Simulation summary

1. In2Si2O7 (Fd-3m): r²SCAN mean atomic volume 9.6 Å^3/atom [measured: In2Si2O7 (C2/m): volume = 11.89 Å³/atom (300 K, diffraction)]
2. AlSI (P2₁/m): PET-OMat-S+D3(BJ) (machine-learned potential) incompressibility 14 GPa